formula, space group, system, expt., theory, remark, result
trigonal AlGaO12W2Y2, P-3, -, -, DFT-PBEsol, -, "calculated direct gap Eg,dir 3.358 eV"
orthorhombic AgAl3Ti2, Cmmm, -, -, HISS, -, electronic density of states near the Fermi level (within about 0.2 eV) 0.251 states/eV per atom
D022 Al3V, -, "ε_[100] = +1.6%, uniaxial", -, TM, -, V/N 14.5 A^3/atom
orthorhombic CMo3NRu, Imm2, -, -, DFT-PBEsol, -, electronic density of states near the Fermi level (within about 0.2 eV) 0.521 states/eV per atom; G_Hill 105.3 GPa; Hill-averaged Young's modulus 282.2 GPa; direction-averaged ωp 3.702 eV; mean ρ0 × λ over crystal directions 13.17 10⁻¹⁶ Ω m²; ν_VRH 0.340
dolomite C2CaMgO6, -, "ε_[0001] = +0.5%, uniaxial", "unstrained C2CaMgO6 (dolomite, R-3): thermal conductivity 5.5 W/(m K), thermal conductivity 4.7 W/(m K) (single crystal, in the basal plane, 298 K), thermal conductivity 4.3 W/(m K) (single crystal, along c, 298 K)", DFT-PBEsol, -, "wavenumber of the lowest-lying optical phonon at the Brillouin zone centre (negative if imaginary) 149.8 cm-1; average κL at 300 K 6.873 W m⁻¹ K⁻¹; phonon thermal conductivity perpendicular to the c-axis at 300 K 7.290 W m⁻¹ K⁻¹; κL,c(300 K) 6.038 W m⁻¹ K⁻¹; average lattice thermal conductivity of the isotopically pure crystal at 300 K 6.915 W m⁻¹ K⁻¹"
rhombohedral Pb4S4SeSn, R3m, -, -, DD-RSH-CAM+SOC, doubtful: the gap is so narrow that the bands may be crossed or inverted, "calculated direct gap Eg,dir 0.112 eV"
cubic NbRu2, Fd-3m, -, -, HSE12, -, electronic density of states near the Fermi level (within about 0.2 eV) 0.911 states/eV per atom; G_Hill 104.6 GPa; Hill-averaged Young's modulus 281.2 GPa; elastic constant C11 412.3 GPa; elastic constant C12 243.0 GPa; elastic constant C44 120.6 GPa
hexagonal TeTi2, P63/mmc, at the lattice parameters of Pt2Te, -, MACE-MPA-0 (machine-learned potential), -, wavenumber of the lowest-lying optical phonon at the Brillouin zone centre (negative if imaginary) 43.27 cm-1
chalcopyrite AgInTe2, -, 1.5 GPa, AgInTe2 (I-42d) at ambient pressure: highest zone-centre phonon 168 cm⁻¹ (far-infrared reflectivity), DFT-r2SCAN, without LO-TO splitting, highest-frequency Γ mode without LO–TO splitting 173 cm-1
trigonal HfNbTe6Zr, P3m1, (0001)-plane biaxial strain: -0.8%, -, rVV10, -, V/N 29.8 A^3/atom
tetragonal CGe2Pb2Zr, I-4m2, -, -, DFT-r2SCAN, without LO-TO splitting, highest-frequency Γ mode without LO–TO splitting 514 cm-1
trigonal ordered Sn1.25Si0.75Pb, P3m1, -, -, DFT-r2SCAN, -, formation energy per atom 0.25 eV atom⁻¹
ScIn2AlN4, R-3m, "+3.6% biaxial strain in the (0001) plane, other dimensions held", -, DFT-PBEsol, -, "calculated direct gap Eg,dir 1.392 eV"
trigonal AgIr2Ru, P3m1, -, -, RPA@PBEsol, doubtful: it includes the strain energy of another functional's geometry, formation energy per atom 0.22 eV atom⁻¹
Hf2PdAl3, R-3m, -, -, r²SCAN+D3(BJ), -, V/N 16.7 A^3/atom
triclinic SSe2Te3Zr3, P1, -, -, r²SCAN+D3(BJ), -, formation energy per atom -1.36 eV atom⁻¹
cubic NiRhZn2, Fm-3m, -, -, WC, -, V/N 12.5 A^3/atom
face-centered tetragonal In, -, "+3% biaxial strain in (100), no Poisson relaxation", unstrained In (I4/mmm): electron–phonon coupling constant 0.8, DFT-PBEsol, -, electron-phonon interaction constant lambda 1.185; conduction-electron mean free path at 300 K 7.079 nm
ZrTa5, P2/m, -, -, HSE12+SOC, -, electronic density of states near the Fermi level (within about 0.4 eV) 1.021 states/eV per atom
trigonal O4SiZn2, P-3m1, -, -, DFT-PBEsol, doubtful: two programs disagree under PBEsol, wavenumber of the lowest-lying optical phonon at the Brillouin zone centre (negative if imaginary) 13.08 cm-1
triclinic Ge2Se3Sn2Te5, P1, -, -, PET-MAD-S 1.6 (machine-learned potential), -, formation energy per atom -0.18 eV atom⁻¹
Ca2Ag2SeTeF2, P4mm, -, -, DFT-HSE06, -, V/N 19.8 A^3/atom
tetragonal Ni2Si2Y, I4/mmm, (110)-plane biaxial strain: +2%, -, PET-OMAD-S (machine-learned potential), without LO-TO splitting, highest-frequency Γ mode without LO–TO splitting 364 cm-1
trigonal AgAuPdSn2, P3m1, -, -, BEEF-vdW, -, electronic density of states near the Fermi level (within about 0.2 eV) 0.349 states/eV per atom
cubic CHf3Zr, Pm-3m, -, -, DFT (LDA), -, V/N 18.0 A^3/atom
monoclinic CoNiTe4, P2/m, -, -, PBEsol+SOC, -, calculated band-gap energy 0.00 eV
tetragonal ordered Sc0.8Ga0.2N, I4/m, -, -, r²SCAN+rVV10, -, hole effective mass mh* harmonically averaged over directions 0.405 m_0
orthorhombic Au2Y3, Cmmm, -, -, SOGGA, -, electronic density of states near the Fermi level (within about 0.2 eV) 1.054 states/eV per atom
orthorhombic CdO6Ta2, Imm2, -, -, MACE-MPA-0 (machine-learned potential), -, G_Hill 79.23 GPa; Hill-averaged Young's modulus 205.1 GPa; ν_VRH 0.294; isotropic aggregate VP 5.854 km/s; vt (polycrystal) 3.161 km/s; Debye temperature from elastic constants 443.7 K
AlN, -, (11-20)-plane biaxial strain: -2.4%, -, DFT-r2SCAN, -, relative change in the (11-20) interplanar spacing 1.668 %
Sc2InN3, P-3m1, "+1% uniaxial strain along [0001], other dimensions held", -, DFT (LDA), -, calculated band-gap energy 0.89 eV
baddeleyite-type NOTa, -, -, band gap 2.5 eV, B1WC, -, calculated band-gap energy 3.08 eV